Task: estimate the r2SCAN+U+rVV10 result for MoI3 [P63/mcm].
Answer: calculated band gap 2.10 eV

Q: What does r2SCAN+U shifted to the HSE06 gap give for LiSrUBr6 [P-31c, no. 163]?
A: The refractive index at long wavelengths is 1.81, the electronic permittivity is 3.29, the refractive index at 589 nm is 1.86, the birefringence at long wavelengths is 0.017, the birefringence at 589 nm is 0.018 and the Abbe number is 21.

Task: estimate the DFT-r2SCAN result for Ce2PuSb2N2 [C2/m, no. 12].
Answer: electrons per atom (filled shells, Ce 5d) 1.8, band centre from the valence band top (filled shells, Ce 5d) -2.85 eV, electrons per atom (filled shells, Ce 4f) 1.0, band centre from the valence band top (filled shells, Ce 4f) -1.22 eV, electrons per atom (filled shells, Pu 6d) 2.2 and band centre from the valence band top (filled shells, Pu 6d) -2.99 eV

Q: What does r2SCAN+rVV10 give for BaGdAuTe3 [Cmcm, no. 63]?
A: The electrons per atom (filled shells, Ba 5p) is 6.0, the band centre from the valence band top (filled shells, Ba 5p) is -13.76 eV, the electrons per atom (filled shells, Gd 5d) is 2.0, the electrons per atom (filled shells, Gd 4f) is 7.1, the band centre from the valence band top (filled shells, Gd 4f) is -5.67 eV and the electrons per atom (filled shells, Au 5d) is 9.8.

Q: What does DFT-r2SCAN give for yttrium fluoroselenide (YSeF) [Cmcm, no. 63]?
A: The volume is 21.9 Å³ per atom.
Experiment gives YSeF (Pnma) a volume of 21.28 Å³/atom (diffraction).

Q: What does r2SCAN + spin-orbit coupling give for CsRb2K3Cl6 [C2/m, no. 12]?
A: The valence spin splitting is 0.00 meV, the valence spin splitting coefficient α is 0.00 eV Å, the conduction spin splitting is 0.00 meV and the conduction spin splitting coefficient α is 0.00 eV Å.

Task: estimate the DFT-r2SCAN result for Ba8RhPt2Sn [Cmmm].
Answer: mean Bader charge (Ba) 0.97 e, mean Bader charge (Rh) -1.90 e, mean Bader charge (Pt) -1.87 e and mean Bader charge (Sn) -2.09 e

Task: estimate the DFT-r2SCAN result for ScPdIn2 [I4/mmm, no. 139].
Answer: colour CIELAB (L*) 81, colour CIELAB (a*) 1, colour CIELAB (b*) 5 and colour CIELAB (C*) 5

Q: What does r2SCAN+rVV10 give for La6Bi2As3Te [C2/m]?
A: The nearest neighbours (La–As) is 3.08 Å, the nearest neighbours (La–Bi) is 3.26 Å and the nearest neighbours (La–Te) is 3.28 Å.

Task: estimate the r2SCAN+rVV10 result for Cs3Rb2NaBr6 [C2/m].
Answer: electron density of states mass 0.38 m_e, effective density of conduction states at 300 K 5.9e+18 per cm³, distance to the next conduction band 1.41 eV, hole mass 4.2 m_e, hole density of states mass 5.8 m_e and effective density of valence states at 300 K 3.5e+20 per cm³

Q: What does DFT-r2SCAN give for ScPt3 [P63/mmc]?
A: The nearest neighbours (Pt–Pt) is 2.74 Å and the nearest neighbours (Sc–Pt) is 2.81 Å.

Q: What does DFT-r2SCAN give for Mn2Pd6B [Fm-3m, no. 225]?
A: The volume is 14.3 Å³ per atom.

Task: estimate the DFT-r2SCAN result for VRhP [Pnma, no. 62].
Answer: formation energy -0.91 eV per atom

Task: estimate the DFT-r2SCAN result for Sc2PtSi2 [C2/m, no. 12].
Answer: net spin moment (with spin-orbit coupling) 0.52 μB per formula unit

Task: estimate the DFT-HSE06 result for NaPdAuO4 [Imma, no. 74].
Answer: calculated least direct gap 1.42 eV, calculated band gap with spin-orbit coupling 1.42 eV and calculated least direct gap with spin-orbit coupling 1.48 eV

Q: What does r2SCAN+U+rVV10 give for NaMnICl2 [P2_1/m, no. 11]?
A: The calculated band gap is 3.75 eV.